rhombohedral InScTe2 (R-3m) by DFT (r2SCAN) -> stiffness matrix element C13 21.18 GPa, stiffness matrix element C33 55.64 GPa, stiffness matrix element C44 28.83 GPa, ν_VRH 0.226, polycrystalline longitudinal sound velocity 3.402 km s⁻¹, transverse sound velocity v_t of the polycrystalline aggregate 2.023 km s⁻¹
tetragonal PtCo8 (I4/mmm), lattice parameters set to Co8Ni values by DFT (PBEsol) -> stiffness matrix element C13 251.0 GPa, stiffness matrix element C33 411.6 GPa, stiffness matrix element C44 202.2 GPa, maximum local spin moment 1.650 μ_B, ν_VRH 0.303, polycrystalline longitudinal sound velocity 6.480 km s⁻¹
rhombohedral As2S2Se (R-3m), lattice parameters set to Sc2S2Se values by rev-vdW-DF2 -> stiffness matrix element C13 14.19 GPa, stiffness matrix element C33 27.05 GPa, stiffness matrix element C44 19.53 GPa, ν_VRH 0.195
TaAu2 (P6/mmm) by DFT (PBEsol) -> stiffness matrix element C13 110.6 GPa, stiffness matrix element C33 424.6 GPa, stiffness matrix element C44 38.55 GPa, ν_VRH 0.356, polycrystalline longitudinal sound velocity 4.057 km s⁻¹, transverse sound velocity v_t of the polycrystalline aggregate 1.920 km s⁻¹
AlB2-type MgB2 (P6/mmm) by vdW-DF3-opt2 -> stiffness matrix element C13 32.37 GPa, stiffness matrix element C33 269.4 GPa, stiffness matrix element C44 74.73 GPa, ν_VRH 0.176, polycrystalline longitudinal sound velocity 10.85 km s⁻¹, transverse sound velocity v_t of the polycrystalline aggregate 6.803 km s⁻¹ [observed: Poisson's ratio = 0.181 (ceramic, resonant ultrasound spectroscopy)]
tetragonal ordered In0.2Al0.8P0.8As0.2 (I-4) by DFT (PBEsol) -> stiffness matrix element C13 61.25 GPa, stiffness matrix element C33 117.2 GPa, stiffness matrix element C44 54.45 GPa, ν_VRH 0.278, Vickers hardness (empirical model) 6.275 GPa, polycrystalline longitudinal sound velocity 6.489 km s⁻¹
hexagonal ZnMn6Ge (P-6m2) by DFT (r2SCAN) -> stiffness matrix element C13 31.99 GPa, stiffness matrix element C33 152.2 GPa, stiffness matrix element C44 60.09 GPa, maximum local spin moment 3.808 μ_B, ν_VRH 0.180, polycrystalline longitudinal sound velocity 4.571 km s⁻¹
trigonal SnB2O3F2 (P31m) by DFT (PBEsol) -> stiffness matrix element C13 15.06 GPa, stiffness matrix element C33 63.47 GPa, stiffness matrix element C44 27.18 GPa, ν_VRH 0.202, polycrystalline longitudinal sound velocity 5.332 km s⁻¹, transverse sound velocity v_t of the polycrystalline aggregate 3.260 km s⁻¹